r²SCAN+D3(BJ) run on C4H4I2ZnN2 [Imma], at 3 GPa finished: calculated smallest direct gap = 1.653 eV
rVV10 run on C18H10F6 [No. 2] finished: calculated smallest direct gap = 1.274 eV
GGA-PBEsol run on CsRbH2Cl4 [No. 97] finished: calculated smallest direct gap = 5.415 eV
HSE06 run on BeCd3S4 [No. 215] finished: calculated smallest direct gap = 2.781 eV
DSH run on C6H12N2PdS4 [No. 2], (100) plane strained biaxially by -3% finished: calculated smallest direct gap = 4.943 eV
r²SCAN run on Ba2Sb3AsP2 [P1] finished: calculated smallest direct gap = 0.797 eV
r²SCAN+D3(BJ) run on orthorhombic SiP finished: calculated smallest direct gap = 1.530 eV; vs measured: band gap = 1.71 eV
rVV10 run on C6FI2N3O6 [No. 5], at 0.5 GPa finished: calculated smallest direct gap = 1.710 eV
MS1 run on Be2SnPbAs4 [No. 82], at 1 GPa finished: calculated smallest direct gap = 0.537 eV
PBEsol+D3 run on BaSrTl2I6 [No. 146], [0001] axis strained uniaxially by +3% (remark: doubtful: it relaxed to a cell whose proportions differ from the given one's by over 8%) finished: calculated smallest direct gap = 3.457 eV
HSE06+D3 run on SiSe2 [No. 72], under uniaxial strain of +1.5% in the [100] direction, other dimensions fixed finished: calculated smallest direct gap = 3.249 eV, hole mass (harmonic mean over directions) = 1.481 m_e
GGA-PBEsol run on Sc2Al3BN6 [No. 146] finished: calculated smallest direct gap = 3.200 eV
HSE06+D3 run on HfZrPdS6 [P1], +1% biaxial strain in the (010) plane finished: calculated smallest direct gap = 1.758 eV, energy relative to the unstrained cell = 2.155 meV/atom, mean in-plane stress, positive in tension = 1.646 GPa
r²SCAN run on C6H2Al2Cl2O4 [No. 2] finished: calculated smallest direct gap = 2.824 eV
GW (G0W0@r²SCAN) run on La2Sn2O7 pyrochlore, [110] axis strained uniaxially by +3% finished: calculated smallest direct gap = 4.418 eV; vs measured: unstrained La2Sn2O7 (cubic, Fd-3m): optical gap = 3.93 eV (hydrothermal powder, 13 nm crystallites, from absorption edge, UV-vis diffuse reflectance)
GW (G0W0@r²SCAN) run on ScSeCl7 [No. 1] finished: calculated smallest direct gap = 5.436 eV
r²SCAN+D3(BJ) run on C4Se6 [No. 14], at 1 GPa finished: calculated smallest direct gap = 1.276 eV
HSE06 run on LiAgNaTaTe4 [No. 16], in the LiAgCuTaTe4 lattice finished: calculated smallest direct gap = 1.532 eV
CAM-B3LYP run on wurtz-stannite MgCu2SiS4 finished: calculated smallest direct gap = 6.075 eV; vs measured: band gap = 3.2 eV (powder, UV/Vis/NIR diffuse reflectance)
HSE06 run on Ba2SrI6 [No. 189], under uniaxial strain of +1.6% in the [11-20] direction, other dimensions fixed finished: calculated smallest direct gap = 3.797 eV, energy relative to the unstrained cell = 1.068 meV/atom, uniaxial stress, positive in tension = 0.541 GPa
r²SCAN+D3(BJ) run on Sc2O3 [No. 61] finished: calculated smallest direct gap = 4.518 eV; vs measured: Sc2O3 (bixbyite, Ia-3): band gap = 6.3 eV
DD-PBE0 run on BaNiO3 [No. 186], (10-10) plane strained biaxially by +1% finished: calculated smallest direct gap = 3.007 eV
QSGW run on GaAl3P4 [Pmm2], -1.5% biaxial strain in the (100) plane finished: calculated smallest direct gap = 2.251 eV
GGA-PBEsol run on CdSiN2 [I-42d], +2.4% biaxial strain in the (001) plane finished: calculated smallest direct gap = 2.210 eV
MN15 run on Cd5ZnS2Te4 [Cm], +1.5% biaxial strain in the (001) plane finished: calculated smallest direct gap = 2.193 eV
HSE06 run on In2HfSe3 [No. 11] finished: calculated smallest direct gap = 0.541 eV
HSE06 run on KO [No. 64], [100] axis strained uniaxially by -1.5% finished: calculated smallest direct gap = 4.129 eV, hole mass (harmonic mean over directions) = 3.974 m_e, energy relative to the unstrained cell = 0.884 meV/atom, uniaxial stress, positive in tension = -0.816 GPa
HSE06+D3 run on C18H4F4N4S4 [No. 2], at 1.5 GPa finished: calculated smallest direct gap = 2.227 eV, hole mass (harmonic mean over directions) = 1.573 m_e
evGW0@r²SCAN run on Cd6S2SeTe3 [Cm], -2% biaxial strain in the (001) plane finished: calculated smallest direct gap = 1.230 eV
DD-RSH-CAM run on FrRbK2Cl4 [No. 10], in the CsRbK2Cl4 lattice finished: calculated smallest direct gap = 8.297 eV, median energy of the optical transitions = 14.34 eV
mBEEF run on RbNaZnS2 [No. 15] finished: calculated smallest direct gap = 3.251 eV
HSE06 run on Be3Zn4S5Se2 [No. 160], +6.75% shear, axes [1-100] and [0001] finished: calculated smallest direct gap = 3.709 eV, energy relative to the unstrained cell = 9.232 meV/atom, shear stress = 2.397 GPa